We ran DFT (r2SCAN) on MgSn2O5(110) surface (Cmcm) and found that its ionization potential (IP) is 7.03 eV. In the lab, KI (Fm-3m) shows an ionisation energy of 7.3 eV (photoemission threshold). When rocksalt KI(100) surface is calculated with DFT (r2SCAN), the ionization potential (IP) is 5.98 eV. When MgSb2Te4(0001) surface (R-3m) is calculated with r²SCAN+rVV10, the ionization potential (IP) is 4.99 eV. In experiments on the (110) surface of AlSb (F-43m), the ionisation energy is 5.22 eV ((110) face). We ran r²SCAN+rVV10 on AlSb(110) surface (F-43m) and found that its ionization potential (IP) is 5.09 eV.